Simulation summary

ZnSnPSb (No. 25) by MACE-MPA-0 (machine-learned potential) -> compression modulus 55 GPa
hexagonal lanthana by DFT (PBEsol) -> volume 16.0 Å3/atom; vs lab value: La2O3 (Ia-3): volume = 18.62 Å³/atom (diffraction)
KTiOTe (No. 25) by LAK -> net spin moment 0.26 μB per atom
vanadium monoselenide (VSe) (No. 63), +3% (001) biaxial strain by hybrid DFT (HSE06) -> calculated bandgap 2.20 eV
ordered W0.5Mo0.5 (No. 11) by DFT (PBEsol) -> volume 15.5 Å3/atom
RuCoPdSi6 (No. 44) by PET-OMat-S (machine-learned potential) -> arithmetic mean of the Voigt and Reuss shear moduli 56.02 GPa, Young's modulus (Voigt–Reuss–Hill average) 148.8 GPa, Poisson's ratio (Hill) 0.328, speed of sound (longitudinal, polycrystalline) 6.283 km/s, transverse elastic wave velocity in the polycrystal 3.181 km/s, elastic-constant Debye temperature TD 435.4 K
ordered Si0.5Ge0.25Sn0.25 (No. 25), applied [100]–[001] shear of +1.5% by PBE0 -> calculated direct band gap 1.490 eV
In3Al3PAs5 (No. 156) by PET-OMat-S (machine-learned potential) (remark: without LO-TO splitting) -> maximum zone-center phonon frequency (no LO-TO splitting) 415 cm^-1
Cs2K3CuO2Te (P-4m2) by DFT (r2SCAN) (remark: doubtful) -> hole effective mass mh* harmonically averaged over directions 2.262 m_0
ordered BiTe0.5Se0.5 (No. 156), +1.5% (0001) biaxial strain by PBE+D3(BJ) -> perpendicular strain ε⊥ along the (0001) normal -1.703 %
CoAgCu (No. 156) by AM05 (remark: doubtful: it includes the strain energy of another functional's geometry) -> formation energy per atom 0.33 eV/atom
In2Ga2S3Se (P3m1) by PET-MAD-S 1.6+D3(BJ) (machine-learned potential) -> arithmetic mean of the Voigt and Reuss shear moduli 18.57 GPa, Young's modulus (Voigt–Reuss–Hill average) 47.03 GPa, C11 90.98 GPa, C12 30.17 GPa, C13 11.72 GPa, C33 41.91 GPa
PdNi2Sn (No. 225) by DFT (PBEsol) -> volume 13.6 Å3/atom
MoCo2 (No. 227) by MACE-MPA-0 (machine-learned potential) (remark: without LO-TO splitting) -> maximum zone-center phonon frequency (no LO-TO splitting) 290 cm^-1
MnCoSiO4 (No. 62) by PBE+U -> largest local magnetic moment (spin contribution) 4.620 μ_B
Cu3Te2Se (No. 187) by DFT (LDA) -> D(E) averaged from about 0.4 eV below to about 0.4 eV above EF 0.354 states/eV per atom
Mo4BCP2 (No. 164) by DFT (LDA) -> D(E) averaged from about 0.2 eV below to about 0.2 eV above EF 0.688 states/eV per atom
TiPtS2Se2 (No. 164), lattice parameters set to SnPtS2Se2 values by rev-vdW-DF2 -> calculated bandgap 0.00 eV
pyrargyrite (silver thioantimonite) (No. 161), P = 2 GPa by PW91 -> hole effective mass mh* harmonically averaged over directions 0.459 m_0
Y2AlSi2 (No. 71), +1.5% axial strain in the [010] direction by DFT (PBEsol) -> calculated bandgap 0.00 eV
Sc2Ge2Te5 (P-3m1) by r²SCAN+rVV10 -> unit cell dimension a 4.171 Å, cell length c 17.08 Å, density 5.633 g/cm^3, mean NN distance 2.908 Å, shortest Sc–X distance (X in the first shell) 2.840 Å, distance from scandium to the furthest atom in its first coordination sphere 3.077 Å
Nb3TiO8 (No. 65) by DFT (r2SCAN) -> formation energy per atom -2.90 eV/atom
InAlBi2 (Pmmm) by DFT (PBE) -> distance from indium to the furthest atom in its first coordination sphere 3.388 Å
YAlSi2O7 (No. 12) by WC -> effective mass of electrons 0.49 m_0